α-molybdenum disilicide(110) surface (13.5 Å thick film) was studied in PBEsol, where its avg. NN distance r$_{NN}$ equals 2.550 Å, its film thickness measured between the outermost atomic centers equals 11.26 Å and its minimum nearest-neighbour distance equals 2.502 Å.
TlGaGe$_2$Te$_2$ (space group R3m) was studied in PET-MAD-S 1.6+D3(BJ) (machine-learned potential), where its bulk modulus equals 31 GPa.
A Cu substitutional on Ni (CuNi) in Li$_4$NiHg$_2$Sn (space group R3m) (1 of 4 replaced) was studied in PBEsol, where its density of states within about 0.4 eV of the Fermi energy equals 0.332 states/eV per atom.
beta-InGaO$_3$(100) surface (6.3 Å thick film) was studied in PBEsol, where its avg. NN distance r$_{NN}$ equals 1.913 Å, its film thickness measured between the outermost atomic centers equals 4.285 Å and its minimum nearest-neighbour distance equals 1.849 Å.
Within MACE-MPA-0 (machine-learned potential), LiSr3SbO6 (space group R-3c) is found to have a ΔH$_f$ of -2.54 eV atom⁻¹.
Within SevenNet-l3i5 (machine-learned potential), Co$_2$PtPdSi$_2$ (space group P-4m2) is found to have a bulk modulus of 182 GPa.
A N substitutional on C (NC) in 3C-germanium carbide (1 of 16 replaced) was studied in r²SCAN, where its substitution energy equals 0.58 eV.
An atomically thin sheet of Pt$_4$Se$_3$S$_5$ was studied in PBEsol, where its avg. NN distance r$_{NN}$ equals 2.402 Å, its geometric thickness (center to center of the outermost atoms) equals 2.782 Å, its length of lattice vector a equals 7.178 Å, its unit cell dimension b equals 12.44 Å, its average distance from S to its 3 nearest neighbors equals 2.380 Å and its average distance from Se to its 3 nearest neighbors equals 2.492 Å.
A (11-20)-cut slab of InAlN$_2$ (approximately 8 Å thick, indexed in the ordered unit cell, with Y on the outermost In sites) was studied in PBEsol, where its avg. NN distance r$_{NN}$ equals 1.936 Å, its geometric thickness (center to center of the outermost atoms) equals 7.199 Å and its distance from a substituent to the closest unsubstituted atom of the slab equals 2.156 Å.
A sheet of In2SeS (space group P3m1) (1 layer) was studied in vdW-DF-C09 (remark: doubtful), where its ionization energy equals 6.21 eV.
Within LDA, HfZrBr$_8$ (space group P2) is found to have a calculated electronic band gap of 2.70 eV.
Within rVV10, an atomically thin sheet of orthorhombic tin monosulfide (space group Pnma) (3 layers thick) is found to have an ionization energy of 4.72 eV. As measured, SnS (Pnma) has an ionisation energy of 4.71 eV (single crystal, 300 K, XPS).
Within WC, a neutral Al-on-Ni antisite (AlNi) in NiAg$_2$Al$_3$ (space group P4/mmm) (supercell of 24 atoms) is found to have a density of states within about 0.4 eV of the Fermi energy of 0.361 states/eV per atom.
A sheet of α-V2O5 (space group Pmmn) (2 layers) was studied in HSEsol, where its calculated smallest valence-to-conduction band gap at the same k-point equals 3.633 eV. In the lab, bulk V2O5 (Pmmn) shows a smallest direct gap of 2.3 eV (powder, diffuse reflectance).
Within PW91, wurtzite cadmium telluride(10-10) surface (space group P6$_3$mc) (4.0 Å thick film) is found to have an ionization energy of 5.33 eV. In experiments on CdTe (F-43m), the ionisation energy is 5.7 eV.
Within PET-OMAD-S (machine-learned potential), Ni$_3$Al$_4$ (space group C2/m) is found to have an atomic volume of 14.1 Å^3/atom.
Within LDA, La$_2$SO$_6$(001) surface (space group C2/c) (16.1 Å thick film) is found to have a calculated electronic band gap of 4.05 eV. In experiments on bulk La2SO6 (monoclinic, C2/c), the band gap is 5.3 eV.
Within WC, Co4HfZrSi3Ge (space group Amm2) is found to have an atomic volume of 13.5 Å^3/atom.
Within HSE06, rock-salt strontium oxide(001) surface (space group Fm-3m) (13.0 Å thick film) is found to have a calculated smallest valence-to-conduction band gap at the same k-point of 3.417 eV. Experimentally, bulk SrO (NaCl structure, Fm-3m) has a smallest direct gap of 5.79 eV (2 K, at X).
alpha-NaVO3 (space group C2/c) was studied in PBEsol, where its average distance from Na to its 6 nearest neighbors equals 2.427 Å.
AlCdZr$_2$Ni$_4$In$_2$ (space group Amm2) was studied in LDA, where its atomic volume equals 15.7 Å^3/atom.
Li$_3$AgCl$_3$Br (space group I4mm) was studied in PBE, where its length of lattice vector a equals 5.171 Å, its lattice parameter c equals 12.23 Å, its mass density equals 3.199 g/cm³, its avg. NN distance r$_{NN}$ equals 2.517 Å and its minimum nearest-neighbour distance equals 2.399 Å.
A neutral Zr vacancy (VZr) (site 1 of 2) in HfZr$_3$N$_4$ (space group Imm2) (supercell of 32 atoms) was studied in PBEsol, where its density of states within about 0.4 eV of the Fermi energy equals 0.270 states/eV per atom.
An In substitutional on Mn ($\mathrm{In_{Mn}}$) in β-manganese pyrovanadate (1 of 6 replaced) was studied in PBE (remark: not the ground state), where its length of lattice vector a equals 6.400 Å, its unit cell dimension b equals 8.840 Å, its lattice parameter c equals 5.077 Å, its ⟨d$_{NN}$⟩ (dopant site, 6-fold coordination) equals 2.199 Å and its relative variation of the volume per atom equals 1.302 %.